AuCNS (R3m) / HSE / calculated band-gap energy 2.2 eV
Au-In compound Au5In (P4/mmm) / GGA-PBEsol / minimum optical phonon frequency ω_min at the Γ point (imaginary modes negative) 40.46 cm-1
ordered YInSe0.5S2.5 (P1) / SevenNet-0 (machine-learned potential) / transverse acoustic velocity vT in polycrystalline form 1.981 km s⁻¹ / Debye temperature ΘD from the average sound velocity 227.8 K
Al7P4As3 (R3) / r²SCAN / ρ 2.964 g/cc / mean nearest-neighbour (NN) spacing 2.391 Å / a 10.40 Å / c-axis lattice parameter 9.634 Å / average distance d_avg from As to the 4 nearest atoms 2.447 Å
GeSi11 (Pmm2) / PET-OMAD-S (machine-learned potential) / formation energy 0.0 eV per atom
cubic diamond (C), +1.5% shear deformation between [110] and [001] / GGA-PBEsol / minimum optical phonon frequency ω_min at the Γ point (imaginary modes negative) 1287 cm-1 / average lattice thermal conductivity at 300 K 2334 W m-1 K-1 / average lattice thermal conductivity of the isotopically pure crystal at 300 K 3231 W m-1 K-1; vs measured: unstrained C (diamond, Fd-3m): thermal conductivity 2000 W/(m K) (type I)
LaAuSb2 (lanthanum gold antimonide) (P4/nmm), same cell size and shape as LaCoSb2 / r²SCAN (remark: without LO-TO splitting) / highest phonon wavenumber at q = 0 (without LO–TO splitting) 165 cm-1
RhAg2Zn4 (I4/mmm) / GGA-PBEsol / formation energy -0.1 eV per atom
Zn7S5SeTe (R3m) / DFT-LDA (remark: doubtful: it includes the strain energy of another functional's geometry) / formation energy -0.5 eV per atom
NbPt2S6 (C2/m) / rVV10 (remark: without LO-TO splitting) / highest phonon wavenumber at q = 0 (without LO–TO splitting) 328 cm-1
SrCu2P4 (strontium copper phosphide) (I4/mmm) / WC / average DOS within approximately ±0.2 eV of the Fermi level 0.312 states/eV per atom
Cu2ZnI4 (I-42m), -1% uniaxial strain along [100] / DD-RSH-CAM / calculated band-gap energy 4.1 eV; vs measured: Cu2ZnI4 (I-42m): band gap 3.1 eV (film, optical absorption)
ordered PbSe0.5S0.25Te0.25 (Cm) / GGA-PBEsol (remark: doubtful) / mh* (harmonic average over directions) 0.107 m₀
V-Ir-Co compound VIrCo (P63/mmc), (0001) in-plane biaxial strain of -0.75% / DFT-LDA / average DOS within approximately ±0.2 eV of the Fermi level 0.714 states/eV per atom / energy relative to the unstrained structure 3.325 meV/atom / average in-plane stress (σxx + σyy)/2 (tensile > 0) -5.453 GPa
Lu6As2PSb3 (C2/m) / GGA-PBEsol / ρ 9.189 g/cc / mean nearest-neighbour (NN) spacing 2.827 Å / a 7.026 Å / b-axis length 12.17 Å / c-axis lattice parameter 7.141 Å / β angle of the conventional unit cell 109.1 °
Hf-Ni-Cu compound Hf4NiCu (P4/mmm) / TPSS / average DOS within approximately ±0.2 eV of the Fermi level 0.647 states/eV per atom